Simulation summary

| Crystal | Symmetry | Case | Functional | Remark | Result | experiment |
|---|---|---|---|---|---|---|
| CrAuSe₄ | P2/m, monoclinic | parallel spin alignment | HSE | - | net moment 0.50 μB per atom | - |
| TaMoN | P4/nmm, tetragonal | pressurized to 3 GPa | r²SCAN | - | change in volume -0.922 % | - |
| LiH₃N₃C₃Se₃Cl | R3m, rhombohedral | - | MACE-MPA-0 (machine-learned potential) | doubtful: it relaxed to a cell whose proportions differ from the given one's by over 8% | volume 19.9 Å³ per atom | - |
| chalcopyrite silver aluminum selenide | I-42d, tetragonal | [110] axis strained by +1.6%, remaining dimensions unchanged | r²SCAN | - | median energy of the optical transitions 5.798 eV; energy relative to the unstrained cell 1.705 meV/atom; uniaxial stress, positive in tension 1.422 GPa | - |
| lanthanum cuprate | Cmce, orthorhombic | (001) biaxial strain, ε∥ = +3%, ε⊥ = 0 | GGA-PBEsol | - | computed band gap 0.00 eV | - |
| Pb₂SeTe | P4/mmm, tetragonal | - | r²SCAN | - | density 7.976 g/cm³; mean distance to the nearest neighbour 3.185 Å; lattice constant a 4.505 Å; lattice constant c 6.370 Å; mean distance from the Pb site to its 6 nearest neighbours 3.185 Å | - |
| CaSn₂Te₃ | P-3m1, trigonal | (0001) plane strained biaxially by -1% | PET-OMat-S (machine-learned potential) | - | energy relative to the unstrained cell 1.154 meV/atom; mean in-plane stress, positive in tension -0.559 GPa | - |
| GaAlBP₃ | Imm2, orthorhombic | cell parameters taken from InAlBP₃ | EV93 | - | computed smallest direct gap 1.394 eV | - |
| α-TeVO₄ | P2₁/c, monoclinic | - | GGA-PBEsol | - | largest spin moment on one atom 0.984 μB | - |
| Tl3WO3F3 | R3 | at 4 GPa | r²SCAN | - | volume 16.9 Å³ per atom | - |
| HfSHCl | R3m | - | r²SCAN+D3(BJ) | - | hole mass (harmonic mean over directions) 0.856 m_e | - |
| TiTa₂Fe₃ | P4/mmm, tetragonal | - | DFT-LDA | without LO-TO splitting | top optical phonon 284 cm⁻¹ | - |
| LaInSeTe | R3m, rhombohedral | - | HSE | - | computed band gap 1.28 eV | - |
| CsCaSbCl₆ | P312, trigonal | (0001) plane strained biaxially by -0.5% | DFT-LDA | doubtful: it relaxed to a cell whose proportions differ from the given one's by over 8% | energy relative to the unstrained cell 0.179 meV/atom; mean in-plane stress, positive in tension -0.191 GPa | - |
| YGaN₂ | R-3m, rhombohedral | - | SevenNet-0 (machine-learned potential) | - | bulk modulus 172 GPa | - |
| Cu₆SiGe | Pmm2, orthorhombic | ε_[100] = -3%, uniaxial | MACE-MPA-0 (machine-learned potential) | - | volume 12.3 Å³ per atom | - |
| Cs₂PbCl₂At₂ | I4/mmm, tetragonal | - | HSE | - | computed smallest direct gap 3.059 eV; hole mass (harmonic mean over directions) 0.771 m_e | - |
| GeSe | P63/mmc | -1.2% biaxial strain in the (10-10) plane | DFT-LDA | - | volume 21.0 Å³ per atom | unstrained GeSe (Pnma): volume 22.91 Å³/atom (diffraction) |
| Nb₂Co₈NiTi | P3m1, trigonal | - | SevenNet-0 (machine-learned potential) | - | energy of formation -0.17 eV per atom | - |
| Zr4TiCrN6 | C2/m | - | r²SCAN | - | energy of formation -1.53 eV per atom | - |
| NiAu4 | I4/mmm | - | EAM (force field) | - | bulk modulus 159 GPa | - |
| C₂₀H₈Cl₄N₂ | P2₁/c, monoclinic | - | r²SCAN+D3(BJ) | doubtful: two programs disagree under rVV10 | lattice constant a 3.885 Å | - |
| Ru3Co2Al5 | R-3m | - | PBEsol+DMFT | - | largest lasting moment of a d shell in the paramagnet 0.186 μB; largest instantaneous moment of a d shell 1.354 μB; mass enhancement of the quasiparticles 1.293 | - |
| Co3Ga | Fm-3m | - | LDA (VWN) | - | net moment 0.97 μB per atom | - |